| Formula | Space group | Case | experiment | Functional | V/N [A^3/atom] |
|---|---|---|---|---|---|
| SrLaZnRuO$_{6}$ | Pc | - | - | DFT-r2SCAN | 12.4 |
| RbCu$_{2}$TaTe$_{4}$ | Ama2 | - | - | DFT-r2SCAN | 32.1 |
| Nb$_{2}$W$_{3}$ | I4/mmm | - | - | r2SCAN+rVV10 | 16.5 |
| BaGe$_{4}$O$_{9}$ | P$\bar{6}$c2 | - | BaGe4O9 (P3): volume 13.17 Å³/atom (diffraction) | DFT-r2SCAN | 14.2 |
| Na2H4TeO6 | C2/c | - | - | r2SCAN+rVV10 | 10.1 |
| YAs$_{3}$S$_{6}$ | R$\bar{3}$ | - | - | r2SCAN+rVV10 | 26.0 |
| ZrPd$_{2}$Cu | Pmmn | - | - | DFT-r2SCAN | 15.5 |
| α-Ga$_{4}$GeO$_{8}$ | C2/m | - | volume 10.84 Å³/atom (diffraction) | DFT-HSE06 | 10.9 |
| BaSbSe2F | P-1 | - | volume 26.88 Å³/atom (293 K, diffraction) | r2SCAN+rVV10 | 27.1 |
| CsScTe$_{2}$ | R$\bar{3}$m | - | - | DFT-HSE06 | 36.0 |
| CdGa$_{4}$P$_{4}$S | Cm | - | - | DFT-HSE06 | 21.3 |
| Ba2YNi3O7 | Pmmm | - | - | DFT-r2SCAN | 12.9 |
| Ta$_{3}$GeC$_{2}$ | P6$_{3}$/mmc | - | - | DFT-r2SCAN | 13.1 |
| rhombohedral CdTiO$_{3}$ | - | - | volume 11.85 Å³/atom (diffraction) | DFT-r2SCAN | 11.8 |
| LiAgHgI$_{4}$ | I$\bar{4}$ | - | - | r2SCAN+rVV10 | 35.9 |
| AgZn$_{2}$GaSe$_{2}$S$_{2}$ | Cm | - | - | r2SCAN+rVV10 | 21.9 |
| olivine-type sodium lutetium germanate | - | - | - | r2SCAN0 | 13.2 |
| Mg$_{3}$Ni$_{3}$MnO$_{8}$ | R$\bar{3}$m | - | - | r2SCAN+U | 9.7 |
| Ag$_{3}$AsSe$_{4}$ | Pmn2$_{1}$ | - | - | r2SCAN+rVV10 | 24.6 |
| Y$_{4}$AlSe$_{3}$ | Pm$\bar{3}$m | - | - | DFT-r2SCAN | 24.8 |
| Th$_{2}$C | R$\bar{3}$m | - | - | vdW-DF-cx | 23.7 |
| perovskite SrCeO$_{3}$ | - | - | - | r2SCAN+rVV10 | 15.8 |
| GaPSe$_{2}$S$_{2}$ | C2 | - | - | r2SCAN+rVV10 | 24.0 |
| K$_{4}$ZnW$_{3}$O$_{12}$ | P2$_{1}$2$_{1}$2$_{1}$ | - | K4ZnW3O12 (P-1): volume 17.56 Å³/atom (diffraction) | DFT-HSE06 | 20.9 |
| orthorhombic LaInO$_{3}$ | - | ISPIN = 1 | LaInO3 (Pnma): volume 13.97 Å³/atom (295 K, diffraction) | DFT-r2SCAN | 14.1 |
| Mg$_{2}$Cd$_{2}$TeSe$_{3}$ | C2 | - | - | r2SCAN+rVV10 | 28.7 |
| LiNdO$_{2}$ | P2$_{1}$/c | - | - | DFT-r2SCAN | 12.4 |
| Ti6C4As | P63/mmc | - | - | DFT-r2SCAN | 12.1 |
| Sc$_{4}$AsS$_{3}$ | R$\bar{3}$m | - | - | DFT-r2SCAN | 18.4 |
| Hf$_{2}$N | Pnnm | - | - | DFT-r2SCAN | 15.3 |
| ZnMnTeO6 | P42nm | - | - | r2SCAN+U | 10.4 |
| Ra$_{2}$PrInTe$_{5}$ | Cmc2$_{1}$ | - | - | r2SCAN+rVV10 | 38.8 |